DFT results

crystal	space group	theory	calculated electronic band gap [eV]	lab value
Cs2CuCl7	I4/mmm	HSE06	1.77	-
wurtzite-kesterite copper zinc silicon selenide	-	HSE06 with spin-orbit coupling	1.99	band gap = 2.22 eV (wurtz-kesterite, direct)
Sb₂SeCl	R-3m, No. 166	HSE06	0.00	-
Ge(SeO₃)₂	Pa-3, No. 205	HSE06	5.82	Ge(SeO3)2 (P21/c): band gap = 5.27 eV (powder, optical diffuse reflectance)
La₆YTh	P3m1, No. 156	r2SCAN	0.00	-
CaGeO₂(OH)₂	Fdd2, No. 43	DD-r2SCANH with spin-orbit coupling	7.69	-
K₂MoO₃S	C2/m, No. 12	HSE06	3.99	-
GaAlBr₂Cl₂	Fmm2, No. 42	DD-r2SCANH with spin-orbit coupling	5.76	-
NO₂Br	Pmmn, No. 59	HSE06	3.46	-
Na₂CdSe₂	Cmc2₁, No. 36	r2SCAN+rVV10	1.80	-
Hg₅Sn₂F₁₂	P-1, No. 2	HSE06	2.45	-
LaAgNb₄O₁₂	Pm, No. 6	r2SCAN	1.97	-
FrBaRhH₆	F-43m, No. 216	HSE06	3.92	-
Br2ClF	P21/m	HSE06	3.16	-
Tl₂SrCl₄	I4/mmm, No. 139	r2SCAN+rVV10	3.66	-
CaSiH₆	F-43m, No. 216	HSE06	2.79	-